- triclinic PdAgSn₆ (No. 2): PBEsol cell volume per atom 23.9 Å^3/atom
- YAlTa2O8 (P2): PBEsol cell volume per atom 11.4 Å^3/atom
- Sr3Ag2Zn2Sb4 (P-3m1): PET-OMAD-S (machine-learned potential) cell volume per atom 27.1 Å^3/atom
- tetragonal Sr₂RuPt₃Si₄ (No. 115): AM05 cell volume per atom 17.7 Å^3/atom
- trigonal CsPdO₆Br (No. 149): r2SCAN cell volume per atom 16.5 Å^3/atom
- orthorhombic TiVO₄ (No. 47): MACE-MPA-0 (machine-learned potential) cell volume per atom 10.6 Å^3/atom
- C2H7N3O2 (P-1), +1.2% biaxial strain in the (010) plane: MACE-MPA-0+D3(BJ) (machine-learned potential) cell volume per atom 8.8 Å^3/atom [experimental value: unstrained C2H7N3O2 (P-1): volume 7.98 Å³/atom (293 K, diffraction)]
- hexagonal La₃IrNi₂Pb₃ (No. 189), -0.75% (0001) biaxial strain: PET-MAD-S 1.6 (machine-learned potential) cell volume per atom 23.7 Å^3/atom